Simulation summary

Calculations on a (010)-oriented surface of Pb3CdSeTe3 in Cm (4.4 Å film) with PBEsol yield an ionization energy of 4.86 eV.
Calculations on a (111)-oriented surface of antifluorite Mg2C (12.5 Å film) with LDA yield an ionization energy of 2.80 eV.
Calculations on a (001)-oriented surface of α-AgVO3 (5.3 Å film) with LDA+U yield an ionization energy of 7.14 eV.
With PBEsol, we obtain for a (10-11)-oriented surface of ZnGeO3 ilmenite (12.4 Å film) an ionization energy of 7.13 eV.
With r2SCAN+D3(BJ), we obtain for a 2D form of WSSe in Pnma (2 layers) an ionization energy of 5.28 eV.
Calculations on the (010) surface of TiSiO4 in Cmmm (9.4 Å film) with r2SCAN yield an ionization energy of 7.64 eV.
With r2SCAN+D4, we obtain for a (001)-oriented surface of LiCdBO3 in P-1 (11.0 Å film) an ionization energy of 6.18 eV.
With rev-vdW-DF2, we obtain for the (010) surface of Sr3In2As4 in C2/m (8.7 Å film) an ionization energy of 3.83 eV.
Calculations on a (010)-oriented surface of KNaPdS2 in Cmc2_1 (16.5 Å film) with HSE06 yield an ionization energy of 4.25 eV.
With WC, we obtain for a neutral missing copper atom (VCu) in a sheet of CuSO4 (24-atom cell) an ionization energy of 7.71 eV.
Calculations on a 2D form of GeSe in R-3m (2 layers) with TPSS yield an ionization energy of 4.61 eV. Experimentally, GeSe (orthorhombic (GeS-type, Pnma)) has an ionisation energy of 5.47 eV (photoemission).
Calculations on a (001)-oriented surface of NaCuF3 in Pnma (8.1 Å film) with r2SCAN+D4 yield an ionization energy of 6.60 eV.
With vdW-DF3-opt2, we obtain for the (100) surface of GaAl4As5 in I-4m2 (4.0 Å film) an ionization energy of 5.71 eV.
Calculations on a (100)-oriented surface of ordered LaP0.2As0.8 in Immm (4.3 Å film) with HSE03+SOC (remark: doubtful: this k-mesh is coarse for a metal) yield an ionization energy of 3.63 eV.
With PBEsol, we obtain for a (101)-oriented surface of Ag2CdI4 in I-42m (5.7 Å film) an ionization energy of 5.97 eV.
With r2SCAN, we obtain for a (010)-oriented surface of RbNa2AuO2 in Pnnm (10.1 Å film) an ionization energy of 2.56 eV.